* Ge$_{2}$SbAuTe$_{5}$ (#156), +2% equibiaxial strain in (0001): DFT-PBE unit cell dimension a 4.336 Å, unit-cell edge length c 15.66 Å, density ρ 7.175 g/cm³, mean NN distance 2.965 Å, min. Au–1NN distance 2.839 Å, longest Au bond length in the first coordination shell 2.991 Å
* HgTe (#225), cell parameters taken from SrTe: DFT-PBE average DOS within approximately ±0.2 eV of the Fermi level 0.853 states/eV per atom, avg. Fermi velocity v$_{F}$ 5.550 10⁵ m/s
* Dy$_{6}$Co$_{3}$Sn$_{14}$ (#25): DFT-PBE cell volume per atom 24.0 Å^3/atom
* Sr$_{2}$RuO$_{2}$S$_{2}$ (#139), (110) in-plane biaxial strain of +1.5%, no out-of-plane cell relaxation: DFT-PBEsol average DOS within approximately ±0.2 eV of the Fermi level 0.521 states/eV per atom, spin polarization near the Fermi level -38.25 %, largest single-site spin moment (m$_{max}$) 1.217 μ_B, strain energy per atom 4.373 meV per atom, half-trace of the in-plane stress tensor (compression negative) 2.833 GPa
* ZrTiSn$_{2}$S$_{8}$, nanosheet, +1.5% equibiaxial in-plane strain: DFT-r2SCAN E$_{vac}$ − E$_{VBM}$ 6.99 eV
* TiTaCu$_{6}$ (#25): revTPSS (remark: doubtful: it includes the strain energy of another functional's geometry) heat of formation 0.00 eV per atom
* rock-salt LiCl (#225): HSE06@PBE calculated E$_{g}$ 7.80 eV; vs experiment: band gap 9.4 eV
* Ti (#229): DFT (LDA) cell volume per atom 15.8 Å^3/atom; vs experiment: volume 17.68 Å³/atom (298 K, diffraction)
* TaPt$_{3}$ (#221): DFT (LDA) average DOS within approximately ±0.2 eV of the Fermi level 1.245 states/eV per atom, avg. Fermi velocity v$_{F}$ 2.624 10⁵ m/s, Hill shear modulus 85.43 GPa, polycrystalline Young's modulus (Hill) 234.5 GPa, second-order elastic constant C$_{11}$ 422.0 GPa, second-order elastic constant C$_{12}$ 248.5 GPa
* AgCu$_{3}$O$_{2}$ (#64), uniaxial strain ∥ [100]: +2%: GLLB-SC calculated minimum direct band gap 1.000 eV
* NaBiF2Br2 (P4mm): DFT-PBE calculated minimum direct band gap 1.584 eV
* GeSi13 (Cm): HSE06@PBE calculated minimum direct band gap 1.556 eV